First-principles data

Formula; Space group; System; Theory; Remark; Average volume per atom [Å^3/atom]; measured
Y4Pd4SiBi; P4/m; -; DFT (PBE); -; 22.0; -
B20 cobalt monosilicide; P2_13; under 2 GPa pressure; GFN1-xTB (tight binding); -; 11.4; -
PdPb2; I4/mcm; -; DFT (PBEsol); -; 22.8; volume 22.95 Å³/atom (diffraction)
BaAgTeF; P4/nmm; -; PBE+D3(BJ); -; 24.5; -
nickel monoaluminide; R-3m; ε_biax = +4.5% in the (0001) plane; SevenNet-l3i5 (machine-learned potential); -; 13.2; unstrained NiAl (Pm-3m): volume 11.96 Å³/atom (diffraction)
CrWN2; P-3m1; -1% axial strain in the [0001] direction; DFT (PBE); doubtful; 9.2; -
zirconium monosilicide; Cmmm; -; DFT (PBE); -; 18.2; ZrSi (Cmcm): volume 17.49 Å³/atom (diffraction)
rhodium metal; -; -; r2SCAN meta-GGA; -; 13.8; volume 13.75 Å³/atom (diffraction)
PtAuNi2Si2; P3m1; -; r2SCAN meta-GGA; -; 14.0; -
Ti4C3; R-3m; ε_biax = -1.5% in the (10-10) plane; GFN1-xTB (tight binding); doubtful: it relaxed to a cell whose proportions differ from the given one's by over 8%; 12.4; -
Sr2HfSnO6; P4/mmm; -; DFT (PBE); -; 14.1; -
epsilon-Ag3Sn; Pmmn; -0.8% biaxial strain in the (001) plane; DFT (PBEsol); -; 18.0; unstrained Ag3Sn (Pmmn): volume 18.49 Å³/atom (diffraction)
HfTi3O8; Cm; -3.6% biaxial strain in the (001) plane; DFT (PBEsol); -; 12.0; -
In2GaN3; Cc; -; SevenNet-l3i5+D3(BJ) (machine-learned potential); -; 14.3; -
Ti5Ge3; P6_3/mcm; -3% axial strain in the [1-100] direction; DFT (PBEsol); -; 15.5; unstrained Ti5Ge3 (P63/mcm): volume 16.06 Å³/atom (diffraction)
CdSnSeTe; P3m1; -; PET-MAD-S 1.6 (machine-learned potential); -; 34.2; -
WMoSi4; C2/m; -; DFT (PBEsol); -; 13.3; -
HfWSiGe; Pmmm; -; r2SCAN meta-GGA; -; 16.3; -
Sc3In2Al3N8; C2/m; ordering with C2/m symmetry, 33% of pairs unlike; DFT (PBEsol); -; 10.6; -
Hg2SSe; Pmc2_1; -; DFT (PBEsol); -; 27.2; -
Y3SiN4Br; P-43m; -; DFT (PBE); -; 16.0; -
FeCo3; Pm-3m; -; optB88-vdW; -; 11.0; -
cadmium telluride; -; -; r2SCAN meta-GGA; -; 35.0; volume 34.01 Å³/atom (diffraction)
rock salt ytterbium monoxide; -; -; r2SCAN meta-GGA; -; 13.6; volume 14.35 Å³/atom (diffraction)
Ag2CuSn; I-4m2; -; AM05; -; 16.8; -
CrCS; Pmn2_1; -1% axial strain in the [001] direction; DFT (PBEsol); -; 10.7; -
cubic zinc sulphide; -; -; DFT (PBEsol); -; 19.2; volume 20.51 Å³/atom (diffraction)
BAl3AsSb3; R3m; -; DFT (PBE); -; 25.6; -
Pb4Sn2Se4TeS; Amm2; -; MACE-MPA-0 (machine-learned potential); -; 30.1; -
SnSi6C7; R3m; -3% axial strain in the [1-100] direction; DFT (PBEsol); -; 10.9; -
2H-copper indium oxide; -; ε_biax = -2% in the (0001) plane; PBE+D3; -; 13.7; unstrained CuInO2 (R-3m): volume 13.60 Å³/atom (diffraction)
In2As3Al3N8; Pm; -; PET-OMat-S (machine-learned potential); -; 13.3; -